formula	space group	system	method	volume [Å³ per atom]	experimental value
CuGaCl4	Cmmm	-	PBE+D3	21.1	CuGaCl4 (P-42c): volume 24.90 Å³/atom (288 K, diffraction)
ordered LiTa$_{0.5}$Nb$_{0.5}$O$_{3}$	C2	biaxially strained by +1% in the (100) plane	DFT-PBEsol	12.1	-
BaSrNiAsO6	P4/nmm	-	DFT-PBEsol	11.5	-
C (carbon)	Fd$\bar{3}$m	at 1.5 gigapascals	DFT-PBE	5.7	C (Fd-3m) at ambient pressure: volume 5.67 Å³/atom (diffraction)
CsRbPdHgI$_{6}$	P4$_{2}$/mmc	-	MACE-MPA-0 (machine-learned potential)	45.6	-
cuprite (dicopper oxide)	-	-	DFT (LDA)	12.2	volume 12.96 Å³/atom (diffraction)
HfWO$_{5}$	Pmn2$_{1}$	biaxially strained by -1% in the (100) plane	DFT-r2SCAN	14.0	-
BaCaHf2O6	Fm-3m	-	WC	14.0	-
SiSn	F-43m	-	GFN1-xTB (tight binding)	27.4	-
MnS	R-3m	-	DFT-PBE	16.9	MnS (F-43m): volume 21.95 Å³/atom (diffraction)
VTaGe2Si2	C2	-	DFT-PBEsol	14.4	-
Hf$_{2}$W$_{2}$C$_{3}$	R$\bar{3}$m	-	DFT-PBE	12.8	-
In4ISe2S	Cm	at 2 GPa	rev-vdW-DF2	27.1	-
ordered NbS$_{0.5}$Se$_{1.5}$	P$\bar{6}$m2	biaxially strained by +1% in the (0001) plane	GFN1-xTB (tight binding)	17.4	-
ScBiO$_{3}$	P6$_{3}$/mmc	-	DFT-r2SCAN	15.3	ScBiO3 (C2): volume 13.73 Å³/atom (diffraction)
CoNiAu$_{2}$Sn$_{4}$	C2/m	biaxially strained by -1.5% in the (001) plane	DFT-PBEsol	18.8	-
YNbO$_{4}$ (yttrium orthoniobate)	Cmmm	-	MACE-MPA-0 (machine-learned potential)	13.8	YNbO4 (C2/c): volume 12.36 Å³/atom (diffraction)
ordered Ti$_{0.5}$Zr$_{0.5}$Te$_{2}$	P2/m	at 4 gigapascals	PBE+D3(BJ)	24.5	-
ordered SnS$_{1.5}$Se$_{0.5}$	P3m1	biaxially strained by +1% in the (0001) plane	PBE+D3(BJ)	23.4	-
Sr$_{2}$BiNbO$_{6}$	Amm2	-	DFT (LDA)	15.8	-
LaCu$_{2}$Si	R$\bar{3}$m	-	DFT-PBE	19.0	-
NbGeSb	P4/nmm	-	SevenNet-0 (machine-learned potential)	19.5	-
Bi2STe2	R3m	-	DFT (LDA)	29.8	Bi2STe2 (R-3m): volume 32.48 Å³/atom (diffraction)
3R-tungsten disulphide	-	-	rev-vdW-DF2	18.0	volume 17.74 Å³/atom (diffraction)
BaSrZrPbO6	F-43m	-	DFT-PBE	15.6	-
Hf3ZrS7Se	Cm	-2.4% uniaxial strain along [010]	PET-OMat-S+D3(BJ) (machine-learned potential)	21.6	-
CaCuOS	Pmmm	at 10 GPa	DFT-PBEsol	14.5	-
body-centered cubic gold	-	-	DFT-PBEsol	17.0	Au (Fm-3m): volume 16.96 Å³/atom (diffraction)
CsLaAu4O8	I-4	-	MACE-MPA-0+D3(BJ) (machine-learned potential)	15.2	-
TaMo$_{2}$CrN$_{4}$	P3m1	at 6 gigapascals	MACE-MPA-0 (machine-learned potential)	9.8	-
CdZnS2	R3m	-	DFT-r2SCAN	22.4	-
TiO2	P3121	-	DFT-PBEsol	19.7	TiO2 (P42/mnm): volume 10.40 Å³/atom (diffraction)